Simulation summary

We ran PET-MAD-S 1.6 (machine-learned potential) on tetragonal Ga₄Cu₄Pd₄Ti₂ZrHf in No. 121 (P = 5 GPa) and found that its mean atomic volume is 14.4 Å³/atom. When La2Co2PbGe3Si2 in C2 is calculated with r2SCAN, the mean atomic volume is 19.2 Å³/atom. We ran HSE06 on Y2AuAg3 in P4mm and found that its mean atomic volume is 21.3 Å³/atom. We ran r2SCAN on skutterudite Ru₄LaSb₁₂ (uniaxially strained by +1.5% along [001]) and found that its mean atomic volume is 24.1 Å³/atom. We ran r²SCAN+D3(BJ) on orthorhombic PtNO₂F₆ in No. 65 and found that its mean atomic volume is 12.4 Å³/atom. We ran MACE-MPA-0 (machine-learned potential) on Cd3Mg5S4Se4 in P3m1 and found that its mean atomic volume is 26.3 Å³/atom. We ran r2SCAN on orthorhombic Al₃In₂As₃Sb₂ in No. 44 (under biaxial strain of +1% in the (001) plane) and found that its mean atomic volume is 27.8 Å³/atom. We ran r²SCAN+SOC on tetragonal LiMg₃Ba₄ in No. 123 and found that its mean atomic volume is 42.6 Å³/atom. We ran PBEsol on cubic zirconium monotelluride (ZrTe) in No. 216 and found that its mean atomic volume is 33.0 Å³/atom. As measured, ZrTe (P-6m2) has a volume of 23.68 Å³/atom (diffraction). When NiS2 in P-3m1 is calculated with rev-vdW-DF2, the mean atomic volume is 15.1 Å³/atom. In the lab, NiS2 (Pa-3) shows a volume of 15.33 Å³/atom (diffraction). We ran HSE06 on tetragonal CdLiAgSiS₄ in No. 82 and found that its mean atomic volume is 21.5 Å³/atom. When monoclinic Al₄NiMn₃ in No. 12 is calculated with PET-OMat-S (machine-learned potential) (remark: doubtful: it relaxed to a cell whose proportions differ from the given one's by over 8%), the mean atomic volume is 12.8 Å³/atom. When TaGeNi12Ga2 in I4/mmm (-4.5% biaxial strain in the (001) plane) is calculated with PET-MAD-S 1.6 (machine-learned potential), the mean atomic volume is 10.8 Å³/atom. We ran r²SCAN+rVV10 on AlB3N4 in Cm and found that its mean atomic volume is 8.4 Å³/atom. When trigonal IrLi₂AgH₆ in No. 164 is calculated with r2SCAN, the mean atomic volume is 10.6 Å³/atom. When CsSnBr3 in P4/mbm is calculated with revTPSS, the mean atomic volume is 39.6 Å³/atom.